First-principles data

Task: estimate the HSE06@PBE result for spinel Ge₃N₄.
Answer: calculated Eg^dir 3.093 eV

Task: estimate the GGA-PBEsol result for Sb₆C₅O₅ (Cm) (remark: doubtful: the gap is so narrow that the bands may be inverted).
Answer: direction-averaged hole mass mh (harmonic mean) 0.532 m₀

Q: What does GGA-PBEsol give for HfSiO4 (Cmmm) (at 3 GPa)?
A: The static dielectric constant ε0 is 21.
Measurements on HfSiO4 (amorphous) at ambient pressure find a static permittivity of 15.

Task: estimate the PET-OMAD-S (machine-learned potential) result for ordered Si₀.₁Ge₀.₉ (Cm).
Answer: formation energy 0.0 eV/atom

Q: What does RPBE give for BaSr₂O₃ (P3̄m1) (remark: doubtful)?
A: The direction-averaged hole mass mh (harmonic mean) is 1.164 m₀.

Q: What does SevenNet-l3i5 (machine-learned potential) give for Sn₂GaNbO₆ (P4/mmm)?
A: The formation energy is -1.7 eV/atom.

Q: What does GGA-PBE give for TaVO4 (Cmmm)?
A: The formation energy is -2.6 eV/atom.

Q: What does GW (G0W0@PBE) give for ordered Ga₀.₅Al₀.₅N (P3m1) (ε_biax = +2% in the (0001) plane, all other strains zero)?
A: The calculated band-gap energy is 4.0 eV.

Q: What does r²SCAN+rVV10 give for ScVBr₆ (P3̄1m)?
A: The magnetization M is 0.2 μB per atom.

Q: What does HSE give for zinc blende AlN?
A: The calculated Eg^dir is 5.719 eV.
In the lab, AlN (F-43m) shows a smallest direct gap of 5.93 eV (film, spectroscopic ellipsometry).

Q: What does MACE-MPA-0+D3(BJ) (machine-learned potential) give for ordered AlIn₀.₅Ga₀.₅O₃ (P6̄m2) (remark: without LO-TO splitting)?
A: The highest optical phonon frequency at Γ is 845 cm^-1.

Task: estimate the MACE-MPA-0 (machine-learned potential) result for Ba2NbSnO6 (P4/mmm).
Answer: C44 65.00 GPa, Poisson's ratio (Voigt–Reuss–Hill average) 0.095, polycrystalline longitudinal elastic wave velocity vl 4.882 km s⁻¹, transverse elastic wave velocity in the polycrystal 3.265 km s⁻¹ and elastic-constant Debye temperature TD 431.9 K

Task: estimate the PET-OMAD-S+D3(BJ) (machine-learned potential) result for ordered Sn₀.₂Si₀.₈C (P3m1).
Answer: formation energy 0.0 eV/atom

Task: estimate the PET-OMat-S (machine-learned potential) result for CoAs2 (Pnnm).
Answer: volume per atom 16 A^3/atom
In experiments on CoAs2 (P21/c), the volume is 15.42 Å³/atom (diffraction).

Q: What does PET-OMat-S (machine-learned potential) give for TaWCN (Pmm2) (+3% uniaxial deformation along [001])?
A: The volume per atom is 11 A^3/atom.

Q: What does rVV10 give for Zn₂Pd₃ (Fmmm)?
A: The electronic density of states near the Fermi level (within about 0.4 eV) is 0.301 states/eV per atom.